Compound; Space group; System; Functional; Shear modulus μ [GPa]; Young's modulus E [GPa]; expt.
Ca3Al2O6; R-3; -; r2SCAN meta-GGA; 55; 143; Ca3Al2O6 (Pa-3): Young's modulus = 145 GPa
Zn2InCr3S8; R-3m; -; r2SCAN meta-GGA; 43; 112; -
α-Cu3V2O8; P-1; -; r2SCAN+U; 34; 86; -
Li2US3; C2/m; -; r2SCAN meta-GGA; 24; 60; -
Ca3Al; Pnma; -; r2SCAN meta-GGA; 14; 36; -
BaCaSn2; Cmcm; -; r2SCAN meta-GGA; 23; 57; -
Mg3Ga2Se6; R3; -; r2SCAN meta-GGA; 17; 45; -
skutterudite Ge3Ir2S3; -; -; r2SCAN+rVV10; 88; 219; -
Sr9Sn3N2; P-3m1; -; r2SCAN meta-GGA; 24; 59; -
Sc3MgRu2; P4/mmm; -; r2SCAN meta-GGA; 43; 111; -
SrAg2Au4; I4/mmm; -; r2SCAN meta-GGA; 25; 68; -
Fe6Ga; R-3m; -; r2SCAN meta-GGA; 71; 186; -
Sc6Sb5S; C2/m; -; r2SCAN meta-GGA; 45; 112; -
GaAl2N3; Cm; -; r2SCAN+rVV10; 125; 313; -
La4Al3O10; I4/mmm; -; r2SCAN meta-GGA; 113; 284; -
Sr2ScSbO6; P21/c; -; r2SCAN+rVV10; 89; 226; -
GdB; Cmcm; -; r2SCAN meta-GGA; 39; 96; -
In4Se3S; Cm; -; r2SCAN+rVV10; 16; 40; -
LuWO4; P-1; -; r2SCAN+U; 67; 177; -
Gd2S3-type Sc2O3; -; spin-restricted; r2SCAN meta-GGA; 76; 200; Sc2O3 (Ia-3): shear modulus = 90.52 GPa (sonic resonance), Young's modulus = 225 GPa (ceramic)
Sc2TiO5; Pnma; -; r2SCAN meta-GGA; 74; 196; -
AgAl5S8; F-43m; -; r2SCAN meta-GGA; 36; 97; -
Ga3AlO6; P-1; -; r2SCAN meta-GGA; 88; 228; -
Sc3AsTe2; R-3m; -; r2SCAN+rVV10; 48; 119; -
CuCd2InS4; I-42m; -; r2SCAN meta-GGA; 21; 58; -
GeTe; Pnma; -; r2SCAN+D4; 13; 34; "GeTe (R3m): shear modulus = 23.4 GPa (ultrasonic pulse-echo time of flight); GeTe (rhombohedral, R3m): Young's modulus = 58.5 GPa (ceramic, 300 K, derived from ultrasonic sound velocities)"
SrLu2O4; Cmcm; -; r2SCAN meta-GGA; 74; 188; -
Na5Au10Ga16; P63/m; -; r2SCAN meta-GGA; 30; 80; -
K2MnO4; Pnma; -; r2SCAN+U; 14; 36; -
HoMoN2; Pnma; -; r2SCAN meta-GGA; 155; 383; -
Zr4Co4Ge7; I4/mmm; -; r2SCAN meta-GGA; 100; 245; -
ScPtAl; P-62m; -; r2SCAN meta-GGA; 26; 72; -